{"compound": "rutile ZnF₂", "measured": "volume 11.56 Å³/atom (diffraction)", "method": "PET-MAD-S 1.6 (machine-learned potential)", "volume [Å³ per atom]": 11.5}
{"compound": "fluorite-type ScH₂", "space_group": "Fm3̄m", "measured": "volume 9.12 Å³/atom (diffraction)", "method": "DFT-r2SCAN", "volume [Å³ per atom]": 9.0}
{"compound": "hexagonal NbB₂", "method": "DFT-r2SCAN", "volume [Å³ per atom]": 9.2}
{"compound": "Zr2CN", "space_group": "P4/mmm", "system": "1 + 1 superlattice", "method": "DFT-r2SCAN", "volume [Å³ per atom]": 12.6}